Simulation summary

When Ti4PbSiN2 [P2/m] is calculated with DFT-PBEsol, the length of lattice vector a is 5.315 angstrom, the lattice parameter b is 3.029 angstrom, the unit-cell edge length c is 7.118 angstrom, the D_calc is 6.960 g cm⁻³, the mean nearest-neighbour distance is 2.245 angstrom and the β (conventional cell) is 108.8 degrees.
We ran r2SCAN+D3(BJ) on TaSn2Pt2Se10 [P-3m1] and found that its length of lattice vector a is 3.718 angstrom, its unit-cell edge length c is 29.37 angstrom, its D_calc is 7.546 g cm⁻³, its mean nearest-neighbour distance is 2.604 angstrom, its distance from tin to the closest atom in its first coordination shell is 2.683 angstrom and its longest Sn–neighbour distance in the first coordination sphere is 2.684 angstrom.
When Ba2PtNi3 [R-3m] (-2% uniaxial strain along [0001]) is calculated with DFT-r2SCAN, the length of lattice vector a is 5.493 angstrom, the unit-cell edge length c is 12.85 angstrom, the D_calc is 9.586 g cm⁻³, the mean nearest-neighbour distance is 2.803 angstrom, the distance from barium to the closest atom in its first coordination shell is 3.082 angstrom and the longest Ba–neighbour distance in the first coordination sphere is 3.326 angstrom.
When Ta2CrTe6 [C2/m] is calculated with rVV10, the length of lattice vector a is 17.29 angstrom, the lattice parameter b is 3.748 angstrom, the unit-cell edge length c is 8.246 angstrom, the D_calc is 7.743 g cm⁻³, the mean nearest-neighbour distance is 2.767 angstrom and the β (conventional cell) is 108.8 degrees.
We ran DFT-PBEsol on BaVMnP2 [I-4m2] (-1.5% biaxial strain in the (001) plane) (remark: doubtful) and found that its length of lattice vector a is 3.719 angstrom, its unit-cell edge length c is 13.25 angstrom, its D_calc is 5.530 g cm⁻³, its mean nearest-neighbour distance is 2.514 angstrom, its distance from barium to the closest atom in its first coordination shell is 3.250 angstrom and its longest Ba–neighbour distance in the first coordination sphere is 3.250 angstrom.
We ran DFT-HSE06 on alpha-NiMoO4 [C2/m] (+2.4% biaxial strain in the (001) plane) and found that its length of lattice vector a is 9.829 angstrom, its lattice parameter b is 8.995 angstrom, its unit-cell edge length c is 7.525 angstrom, its D_calc is 4.806 g cm⁻³, its mean nearest-neighbour distance is 1.818 angstrom and its distance from nickel to the closest atom in its first coordination shell is 2.015 angstrom. Experiment gives NiMoO4 (C2/m) a = 9.566, b = 8.734, c = 7.649 Å (single crystal, 298 K, X-ray diffraction, on the paper's own axes).
When HfZrS3Se [Cm] is calculated with r2SCAN+D3(BJ), the length of lattice vector a is 13.50 angstrom, the lattice parameter b is 3.676 angstrom, the unit-cell edge length c is 6.360 angstrom, the D_calc is 5.303 g cm⁻³, the mean nearest-neighbour distance is 2.558 angstrom and the β (conventional cell) is 118.1 degrees.
When CH4N2S [P21/c] (at 8 GPa) is calculated with HSE06+D3 (remark: doubtful: two programs disagree under rVV10), the length of lattice vector a is 3.514 angstrom and the unit-cell edge length c is 12.85 angstrom. When CH4N2S (P21/c) is measured, a = 4.237, b = 7.145, c = 13.009 Å (300 K, synchrotron X-ray powder diffraction, on the paper's own axes).
We ran DFT-r2SCAN on CoNiIn12 [I4/mmm] (+0.75% biaxial strain in the (110) plane) and found that its length of lattice vector a is 6.346 angstrom, its unit-cell edge length c is 16.25 angstrom, its D_calc is 7.588 g cm⁻³, its mean nearest-neighbour distance is 2.833 angstrom, its distance from indium to the closest atom in its first coordination shell is 2.688 angstrom and its longest In–neighbour distance in the first coordination sphere is 3.424 angstrom.
We ran rev-vdW-DF2 on MnGeTe3 [R-3] (spins ferromagnetic) and found that its length of lattice vector a is 6.887 angstrom, its unit-cell edge length c is 19.75 angstrom, its D_calc is 6.270 g cm⁻³ and its mean nearest-neighbour distance is 2.630 angstrom.
When Ti3Ru [Immm] is calculated with DFT-r2SCAN, the length of lattice vector a is 3.103 angstrom, the lattice parameter b is 4.486 angstrom, the unit-cell edge length c is 9.029 angstrom, the D_calc is 6.466 g cm⁻³, the mean nearest-neighbour distance is 2.616 angstrom and the minimum pair distance r_min around Ru sites is 2.578 angstrom.
When RhCu3Al6 [P3m1] is calculated with DFT-r2SCAN, the length of lattice vector a is 4.140 angstrom, the unit-cell edge length c is 9.965 angstrom, the D_calc is 5.113 g cm⁻³ and the mean nearest-neighbour distance is 2.463 angstrom.
When Sr2MgH6 [P-3m1] is calculated with DFT-PBEsol, the length of lattice vector a is 5.412 angstrom, the unit-cell edge length c is 4.148 angstrom, the D_calc is 3.244 g cm⁻³ and the mean nearest-neighbour distance is 2.074 angstrom. Measurements on it find a = 5.561, c = 4.171 Å (293 K, powder diffraction).
We ran DFT-r2SCAN on La2Ni2Au [Cmmm] and found that its length of lattice vector a is 3.969 angstrom, its lattice parameter b is 13.95 angstrom, its unit-cell edge length c is 3.865 angstrom, its D_calc is 9.193 g cm⁻³, its mean nearest-neighbour distance is 2.705 angstrom and its distance from gold to the closest atom in its first coordination shell is 2.764 angstrom.
We ran DFT-r2SCAN on LaSc2O4 [Cmcm] and found that its length of lattice vector a is 3.218 angstrom, its lattice parameter b is 10.46 angstrom, its unit-cell edge length c is 10.58 angstrom, its D_calc is 5.457 g cm⁻³ and its mean nearest-neighbour distance is 2.167 angstrom.
When spinel MgNi2O4 is calculated with DFT-r2SCAN, the length of lattice vector a is 8.205 angstrom, the D_calc is 4.947 g cm⁻³ and the mean nearest-neighbour distance is 1.952 angstrom.
We ran DFT-HSE06 on RbZnAuTe2 [Cmme] (-1.2% biaxial strain in the (010) plane) and found that its length of lattice vector a is 6.517 angstrom, its lattice parameter b is 14.71 angstrom, its unit-cell edge length c is 7.080 angstrom, its D_calc is 5.901 g cm⁻³, its mean nearest-neighbour distance is 2.874 angstrom and its distance from gold to the closest atom in its first coordination shell is 2.590 angstrom.
We ran DFT-r2SCAN on Mg3Y4Ga [P4/mmm] (+4.5% biaxial strain in the (001) plane) and found that its length of lattice vector a is 3.896 angstrom, its unit-cell edge length c is 14.39 angstrom, its D_calc is 3.787 g cm⁻³, its mean nearest-neighbour distance is 3.270 angstrom, its distance from magnesium to the closest atom in its first coordination shell is 3.304 angstrom and its longest Mg–neighbour distance in the first coordination sphere is 3.896 angstrom.
When TiCoIrAl [P4222] is calculated with DFT-r2SCAN, the length of lattice vector a is 5.998 angstrom, the unit-cell edge length c is 6.009 angstrom, the D_calc is 10.02 g cm⁻³ and the mean nearest-neighbour distance is 2.579 angstrom.
We ran DFT-r2SCAN on Pd3S [Cmcm] (+1.5% uniaxial strain along [100]) and found that its length of lattice vector a is 7.469 angstrom, its lattice parameter b is 5.333 angstrom, its unit-cell edge length c is 6.335 angstrom, its D_calc is 9.247 g cm⁻³, its mean nearest-neighbour distance is 2.317 angstrom and its distance from sulfur to the closest atom in its first coordination shell is 2.295 angstrom. Experiment gives unstrained Pd3S (orthorhombic high-temperature phase, Ama2) a density of 9.57 g/cm³ (quenched, X-ray).
We ran DFT-HSE06 on LaInS2 [R-3m] (+3% biaxial strain in the (0001) plane) and found that its length of lattice vector a is 4.373 angstrom, its unit-cell edge length c is 21.71 angstrom, its D_calc is 4.404 g cm⁻³, its mean nearest-neighbour distance is 3.021 angstrom, its distance from sulfur to the closest atom in its first coordination shell is 2.924 angstrom and its longest S–neighbour distance in the first coordination sphere is 3.311 angstrom.
When YWN3 [C2/c] (at 5 GPa) is calculated with DFT-HSE06, the length of lattice vector a is 10.72 angstrom, the lattice parameter b is 9.139 angstrom, the unit-cell edge length c is 6.051 angstrom, the D_calc is 7.453 g cm⁻³, the mean nearest-neighbour distance is 1.910 angstrom and the distance from tungsten to the closest atom in its first coordination shell is 1.766 angstrom.
We ran DFT-r2SCAN on NiVO4 [P2/c] (at 6 GPa) and found that its length of lattice vector a is 4.263 angstrom, its lattice parameter b is 5.326 angstrom, its unit-cell edge length c is 4.761 angstrom, its D_calc is 5.336 g cm⁻³, its mean nearest-neighbour distance is 1.817 angstrom and its distance from oxygen to the closest atom in its first coordination shell is 1.774 angstrom.
When MgCd2Zn2O5 [P1] is calculated with DFT-r2SCAN, the length of lattice vector a is 3.346 angstrom, the lattice parameter b is 4.657 angstrom, the unit-cell edge length c is 9.097 angstrom, the D_calc is 5.676 g cm⁻³, the mean nearest-neighbour distance is 2.012 angstrom and the distance from zinc to the closest atom in its first coordination shell is 1.956 angstrom.
When Zr4C2TeSe [P-6m2] is calculated with DFT-r2SCAN, the length of lattice vector a is 3.521 angstrom, the unit-cell edge length c is 12.93 angstrom, the D_calc is 7.120 g cm⁻³ and the mean nearest-neighbour distance is 2.486 angstrom.
We ran DFT-r2SCAN on CaIrCoSi2 [F222] (I-4m2 order) and found that its length of lattice vector a is 5.633 angstrom, its lattice parameter b is 5.634 angstrom, its unit-cell edge length c is 9.987 angstrom, its D_calc is 7.280 g cm⁻³ and its mean nearest-neighbour distance is 2.486 angstrom.
We ran DFT-r2SCAN on ThRhAs [F-43m] and found that its length of lattice vector a is 6.496 angstrom, its D_calc is 9.931 g cm⁻³ and its mean nearest-neighbour distance is 2.813 angstrom.
We ran HSE06+D3 on C9H3Cl2NO2S [C2/c] (at 1.5 GPa) and found that its length of lattice vector a is 17.71 angstrom, its lattice parameter b is 5.657 angstrom, its unit-cell edge length c is 18.56 angstrom, its D_calc is 1.978 g cm⁻³, its mean nearest-neighbour distance is 1.316 angstrom and its distance from carbon to the closest atom in its first coordination shell is 1.074 angstrom. Experimentally, C9H3Cl2NO2S (C2/c) has a = 18.03 Å (single crystal, 120 K, single-crystal X-ray diffraction, on the paper's own axes).
We ran DFT-HSE06 on ScIn2GaN4 [Cmmm] and found that its length of lattice vector a is 6.390 angstrom, its lattice parameter b is 8.947 angstrom, its unit-cell edge length c is 3.220 angstrom, its D_calc is 7.223 g cm⁻³ and its mean nearest-neighbour distance is 2.201 angstrom.
We ran DFT-HSE06 on InGa4P2As3 [Imm2] (-4.5% biaxial strain in the (001) plane) and found that its length of lattice vector a is 3.823 angstrom, its lattice parameter b is 3.832 angstrom, its unit-cell edge length c is 29.53 angstrom, its D_calc is 5.223 g cm⁻³, its mean nearest-neighbour distance is 2.395 angstrom and its distance from gallium to the closest atom in its first coordination shell is 2.347 angstrom.
We ran r2SCAN+D3(BJ) on SbS [P-3m1] (-1% biaxial strain in the (0001) plane) and found that its length of lattice vector a is 3.913 angstrom, its unit-cell edge length c is 23.09 angstrom, its D_calc is 5.004 g cm⁻³, its mean nearest-neighbour distance is 2.725 angstrom, its distance from sulfur to the closest atom in its first coordination shell is 2.659 angstrom and its longest S–neighbour distance in the first coordination sphere is 2.889 angstrom.
When Hf4SnS10 [C2/m] is calculated with r2SCAN+D3(BJ), the length of lattice vector a is 13.32 angstrom, the lattice parameter b is 3.625 angstrom, the unit-cell edge length c is 13.96 angstrom, the D_calc is 5.689 g cm⁻³, the mean nearest-neighbour distance is 2.526 angstrom and the β (conventional cell) is 92.81 degrees.